Calculated properties

Crystal  Space group  System  Theory  Result  lab value
C6H16ClN  P31c  at 0.5 GPa  rVV10  lowest zone-center optical phonon frequency (negative if imaginary) 54.02 cm⁻¹  -
C15 ZrFe2  Fd-3m  -1.5% biaxial strain in the (001) plane  AM05  density of states within about 0.2 eV of the Fermi energy 0.921 states/eV per atom; spin polarization near the Fermi level -14.19 %; maximum local spin moment 1.651 μ_B  unstrained ZrFe2 (Fd-3m): ordered moment 2.11 μB (single crystal, for Fe, 4.2 K, polarized and unpolarized neutron diffraction)
MoCo2NiSi5  Cm  -0.5% uniaxial strain along [001]  r²SCAN  longest Ni–neighbour distance in the first coordination sphere 2.407 Å; mean transverse strain ε_trans 0.152 %  -
CsRbO2  C2/c, no. 15  -  DD-r2SCANH  calculated E_g 4.81 eV  -
spinel CuCr2Se4  -  uniaxially strained by -0.75% along [111]  GGA-PBEsol  mean atomic volume 19.0 A^3/atom  unstrained CuCr2Se4 (Fd-3m): volume 19.72 Å³/atom (293 K, diffraction)
Ti4ZnRh  P4/nmm, no. 129  -  PET-OMAD-S (machine-learned potential)  mean atomic volume 15.3 A^3/atom  -
Sc8Pt4Cu2ZnCd  P2/m, no. 10  -0.8% (001) biaxial strain  r2SCAN+SOC  density of states within about 0.4 eV of the Fermi energy 0.563 states/eV per atom  -
CuZr  Cm, no. 8  -  GGA-PBEsol  mean atomic volume 16.9 A^3/atom  -